[r2SCAN] InAl3Te6 [Pm]: bulk modulus = 24 GPa
[r2SCAN] Mn2Co4InSn [R-3m]: bulk modulus = 148 GPa
[r2SCAN] Be2B2O5 [Cm]: bulk modulus = 186 GPa
[PBEsol] PtHg2 [P4/mmm]: bulk modulus = 109 GPa
[LDA] LaRh3B [Pm-3m]: bulk modulus = 200 GPa
[r2SCAN] Hf4BeB7 [P-6m2]: bulk modulus = 239 GPa
[r2SCAN+rVV10] Sm2Hg2W3O12(SO4) [P1]: bulk modulus = 59 GPa
[r2SCAN] ThNiSn [Pnma]: bulk modulus = 98 GPa
[r2SCAN+U] LaCu3FeHfTi2O12 [P-1]: bulk modulus = 215 GPa
[r2SCAN] Cu26OTe20 [Pm]: bulk modulus = 48 GPa
[r2SCAN] BaLa4Ti4O15 [P3c1]: bulk modulus = 152 GPa
[r2SCAN+rVV10] NF3 [P63mc]: bulk modulus = 9 GPa
[r2SCAN+U] Zn3Ni13O16 [Pm-3n]: bulk modulus = 209 GPa
[r2SCAN] VWTc2 [Fm-3m]: bulk modulus = 283 GPa
[r2SCAN+rVV10] As2S3 [P31]: bulk modulus = 15 GPa; vs experimental value: As2S3 (monoclinic alpha (orpiment), P21/c): bulk modulus = 13.3 GPa (300 K, high-pressure powder XRD)
[r2SCAN+rVV10] BiSbAs2 [P3m1]: bulk modulus = 33 GPa
[r2SCAN+rVV10] CdI [P-3m1]: bulk modulus = 16 GPa
[r2SCAN] Ba4Mo6O19 [I23]: bulk modulus = 115 GPa
[r2SCAN] CeV4O12 [I41/acd]: bulk modulus = 56 GPa
[r2SCAN] CsCuPTeSe2 [P2_1/c]: bulk modulus = 16 GPa
[r2SCAN] CaAu2O4 [I4_1/a]: bulk modulus = 114 GPa
[r2SCAN] TiCo4BeGa2 [P4/mmm]: bulk modulus = 171 GPa
[r2SCAN] LiY2MgSn2Bi2 [P-4m2]: bulk modulus = 53 GPa
[r2SCAN] HfTaZnGa4Ge [Pmm2]: bulk modulus = 129 GPa
[r2SCAN] Zn2Ge5N8 [Cmc2_1]: bulk modulus = 168 GPa
[r2SCAN+rVV10] LuCu [Cmcm]: bulk modulus = 83 GPa
[r2SCAN] HfO2 [Pbca]: bulk modulus = 225 GPa; vs experimental value: bulk modulus = 220 GPa (at room temperature, by x-ray diffraction under pressure)
[r2SCAN] CaPt2Si2 [I4/mmm]: bulk modulus = 124 GPa
[PBEsol] Mg4Ta2WAu5 [P4/mmm]: bulk modulus = 122 GPa
[PBEsol] BaSr2Hf6N9 [P-31m]: bulk modulus = 189 GPa
[r2SCAN+U] NaAgCu2O4 [P-1]: bulk modulus = 91 GPa
[r2SCAN+rVV10] ScOBr [Pnma]: bulk modulus = 46 GPa